Calculated properties

Task: estimate the rev-vdW-DF2 result for ordered MoS₁.₅Se₀.₅ in No. 11 (ε_biax = +1.2% in the (001) plane).
Answer: mean atomic volume 18.9 Å^3/atom

Q: What does GFN1-xTB (tight binding) give for SnSi₂N₄ in No. 74?
A: The mean atomic volume is 9.7 Å^3/atom.

Experimentally, LaScO3 (Pnma) at ambient pressure has a volume of 13.31 Å³/atom (diffraction).
Q: What does PBEsol give for LaScO3 in P3m1 (at 4 GPa)?
A: The mean atomic volume is 13.2 Å^3/atom.

Task: estimate the r²SCAN result for MgHfHg₆ intermetallic in No. 187 (-0.75% strain applied along the [0001] axis).
Answer: mean atomic volume 21.5 Å^3/atom

Q: What does PET-OMAD-S (machine-learned potential) give for NbScN₂O in No. 65 (+1% strain applied along the [010] axis)?
A: The mean atomic volume is 16.1 Å^3/atom.

Experimentally, PbZrO3 (Pbam) has a volume of 14.27 Å³/atom (100 K, diffraction).
Q: What does PBEsol give for cubic perovskite lead zirconate?
A: The mean atomic volume is 14.2 Å^3/atom.

Q: What does SevenNet-l3i5 (machine-learned potential) give for VGa₃ intermetallic in No. 223 (remark: not the ground state)?
A: The mean atomic volume is 15.9 Å^3/atom.

Q: What does r²SCAN give for CoAl2 in I4/mmm?
A: The mean atomic volume is 12.6 Å^3/atom.

Task: estimate the MACE-MPA-0 (machine-learned potential) result for Sn2HfGeSi2N8 in Cm.
Answer: mean atomic volume 11.2 Å^3/atom

As measured, TiH2 (I4/mmm) has a volume of 7.25 Å³/atom (diffraction).
Q: What does LDA give for tetragonal titanium hydride?
A: The mean atomic volume is 6.8 Å^3/atom.

Task: estimate the PBEsol result for ordered Cd₀.₅Hg₀.₅Te in No. 115 (under 3 GPa pressure).
Answer: mean atomic volume 32.3 Å^3/atom

Task: estimate the PBEsol result for Al₂In₄As₅Sb in No. 8 (ε_biax = -1% in the (100) plane).
Answer: mean atomic volume 26.8 Å^3/atom

Q: What does r²SCAN+SOC give for sigma-Ta2Al in P42/mnm?
A: The mean atomic volume is 17.0 Å^3/atom.

Q: What does SevenNet-0 (machine-learned potential) give for ordered TaAs₀.₅P₀.₅ in No. 187 (+2% strain applied along the [11-20] axis)?
A: The mean atomic volume is 16.9 Å^3/atom.

Experimentally, unstrained Ti2N (P42/mnm) has a volume of 12.37 Å³/atom (diffraction).
Task: estimate the PET-OMat-S (machine-learned potential) result for ε-dititanium nitride in No. 136 (ε_biax = +1% in the (001) plane).
Answer: mean atomic volume 12.6 Å^3/atom

Q: What does AM05 give for ScGaN2 in Fd-3m?
A: The mean atomic volume is 10.3 Å^3/atom.

Q: What does PBEsol give for BaSrZrTiO6 in F-43m?
A: The mean atomic volume is 13.2 Å^3/atom.

Q: What does PBE give for Ho₂Co₃Zn₁₂Si₂ (holmium cobalt zinc silicide) in No. 166?
A: The mean atomic volume is 14.9 Å^3/atom.

Task: estimate the PBE result for CoPd₃Se₂Te₂ in No. 156 (ε_biax = +2.4% in the (0001) plane).
Answer: mean atomic volume 19.8 Å^3/atom

Q: What does PBE give for Ga3PAs2 in P63mc (-0.8% biaxial strain in the (10-10) plane)?
A: The mean atomic volume is 22.8 Å^3/atom.

Task: estimate the PBE result for Mg₁₆Sc₆Co₇ intermetallic in No. 225.
Answer: mean atomic volume 18.4 Å^3/atom

Task: estimate the PET-OMat-S (machine-learned potential) result for Hf₃TiNb₂N₆ (hafnium titanium niobium nitride) in No. 12.
Answer: mean atomic volume 11.2 Å^3/atom

Task: estimate the Stillinger-Weber (force field) result for Hg2STe in P3m1 (-2% uniaxial strain along [0001]).
Answer: mean atomic volume 28.8 Å^3/atom

Task: estimate the r²SCAN result for MnCo₂Ge (manganese cobalt germanide) in No. 225.
Answer: mean atomic volume 11.5 Å^3/atom

In experiments on BaBr2 (Pnma), the volume is 33.90 Å³/atom (diffraction).
Q: What does PET-OMat-S (machine-learned potential) give for hexagonal BaBr2 in P-62m?
A: The mean atomic volume is 35.3 Å^3/atom.

Q: What does PET-OMat-S (machine-learned potential) give for Mo₃Ru₃Al₅ intermetallic in No. 8?
A: The mean atomic volume is 14.9 Å^3/atom.

Task: estimate the rev-vdW-DF2 result for ordered W₀.₅Mo₀.₅O₃ in No. 6.
Answer: mean atomic volume 12.7 Å^3/atom

Task: estimate the r²SCAN result for MgCd3Se4 in Amm2 (-1.5% uniaxial strain along [100]).
Answer: mean atomic volume 28.1 Å^3/atom

Q: What does PBEsol give for TaW₂ intermetallic in No. 139?
A: The mean atomic volume is 16.2 Å^3/atom.

In the lab, K3Sb (Fm-3m) at ambient pressure shows a volume of 38.29 Å³/atom (diffraction).
Q: What does PBEsol give for cubic potassium antimonide (under 0.5 GPa pressure)?
A: The mean atomic volume is 35.5 Å^3/atom.

Measurements on LiH2N (I-4) find a volume of 8.15 Å³/atom (diffraction).
Task: estimate the vdW-DF-C09 result for LiH₂N in No. 70.
Answer: mean atomic volume 7.7 Å^3/atom

Q: What does PET-OMat-S+D3(BJ) (machine-learned potential) give for Na₃SbS₄ (sodium thioantimonate) in No. 114 (under 3 GPa pressure)?
A: The mean atomic volume is 20.1 Å^3/atom.